Calculated properties

Within PBEsol, Cl6 K2 W1 (Fm-3m) is found to have a bulk modulus of 17 GPa.
Within MACE-MPA-0 (machine-learned potential), Cu2 In2 S1 Se3 (C2) is found to have a formation energy of -0.46 eV per atom.
Within SCAN, InAuSb2 (P3m1) (on the lattice of InGaSb2) (remark: doubtful) is found to have a mean Fermi velocity of 4.692 10⁵ m/s.
cubic PbZrO3 (Pm-3m) was studied in LDA, where its volume equals 13.9 Å³ per atom. Experimentally, PbZrO3 (Pbam) has a volume of 14.25 Å³/atom (300 K, diffraction).
Within rev-vdW-DF2, Be1 F4 Pb1 (Pnma) (at 2 GPa) is found to have a longest distance from Pb to its first shell of neighbours of 2.478 Å and a change in volume of -8.625 %.
Al1 Lu1 O3 (R3m) was studied in PBE, where its formation energy equals -3.19 eV per atom.
Al2 Cu2 Pt1 (R3m) was studied in EAM (force field) (remark: doubtful: it relaxed to a cell whose proportions differ from the given one's by over 8%), where its shear modulus (Hill average) equals 38.18 GPa, its Young's modulus (Hill average) equals 103.5 GPa, its elastic constant C11 equals 190.9 GPa, its elastic constant C12 equals 100.2 GPa, its elastic constant C13 equals 76.53 GPa and its elastic constant C33 equals 183.9 GPa.
Within RPBE, a sheet of ZrSSe (on the lattice of SnSSe) (remark: doubtful) is found to have an ionization potential of 5.99 eV.
Within PBE+D3(BJ), hexagonal GaS (-1.5% uniaxial strain along [1-100]) is found to have a static dielectric constant of 8.8. In experiments on unstrained GaS (P63/mmc), the static permittivity is 8.63 (average over crystal directions).
H4 K2 Pt1 (I4/mmm) (-2.4% uniaxial strain along [100]) was studied in PBEsol, where its static dielectric constant equals 5.9.
Hg1 Te2 Zn1 (R3m) (-2% biaxial strain in the (0001) plane) was studied in PET-OMAD-S (machine-learned potential) (remark: without LO-TO splitting), where its highest zone-center phonon frequency equals 177 cm⁻¹.
Within PBEsol, N4 Nb3 Ta1 (P-6m2) (+1.5% uniaxial strain along [0001]) (remark: doubtful) is found to have a density of states within about 0.2 eV of the Fermi level of 0.080 states/eV per atom.
Within PBEsol, L12 Pt3Ag (+0.5% biaxial strain in the (110) plane) is found to have a volume of 15.4 Å³ per atom. In experiments on unstrained Pt3Ag (Pm-3m), the volume is 14.83 Å³/atom (diffraction).
GeBiSbS4 (R3m) was studied in LDA, where its shear modulus (Hill average) equals 32.35 GPa, its Young's modulus (Hill average) equals 79.66 GPa, its elastic constant C11 equals 107.1 GPa, its elastic constant C12 equals 32.61 GPa and its elastic constant C13 equals 29.97 GPa.
Within rev-vdW-DF2, Mo1 Se4 Ta1 (P-6m2) is found to have a volume of 21.3 Å³ per atom.
ScAlN2 (P4/mmm) (-2.4% biaxial strain in the (100) plane) was studied in HSE06, where its calculated band gap equals 1.59 eV.
Within PBEsol, Cu5 In3 O4 (Cm) (remark: doubtful: the average over energy may be far from the value at the Fermi level itself, and can even change the other way) is found to have a density of states within about 0.4 eV of the Fermi level of 0.203 states/eV per atom.
Within r2SCAN, rock-salt ScAs (Fm-3m) (+2% biaxial strain in the (001) plane) is found to have a density of states within about 0.2 eV of the Fermi level of 0.106 states/eV per atom, an energy relative to the unstrained cell of 10.31 meV/atom and a mean in-plane stress, positive in tension of 3.994 GPa.
La1 Li1 O6 Ru2 (P4/mmm) was studied in PBE, where its lattice constant a equals 3.960 Å, its lattice constant c equals 7.706 Å, its density equals 6.102 g/cm³, its mean distance to the nearest neighbour equals 2.098 Å, its shortest distance from La to its first shell of neighbours equals 2.635 Å and its longest distance from La to its first shell of neighbours equals 2.800 Å.
Within PBEsol, Nb (Im-3m) is found to have a density of 8.808 g/cm³, a mean distance to the nearest neighbour of 2.834 Å, a lattice constant a of 3.272 Å and a mean distance from the Nb site to its 8 nearest neighbours of 2.834 Å. As measured, Nb (Im-3m) has a density of 8.57 g/cm³ (cubic, 298 K) and a = 3.3 Å (293 K, X-ray diffraction).
Within PET-OMat-S (machine-learned potential), Al1 Ga1 N2 (P3m1) is found to have a lowest optical phonon at the zone centre (negative if imaginary) of 183.9 cm⁻¹.
Al3 Au1 Co1 (P3m1) (+2% uniaxial strain along [0001], other dimensions held) was studied in PBE, where its density of states within about 0.2 eV of the Fermi level equals 0.230 states/eV per atom.
In3Au2AlSb6 (C222) was studied in HSEsol, where its calculated band gap equals 0.00 eV.
Within PBE, Cd (R-3m) is found to have a density of states within about 0.2 eV of the Fermi level of 0.327 states/eV per atom, an elastic constant C11 of 58.33 GPa, an elastic constant C12 of 39.71 GPa, an elastic constant C13 of 29.88 GPa, an elastic constant C33 of 30.36 GPa and an elastic constant C44 of -2.96 GPa.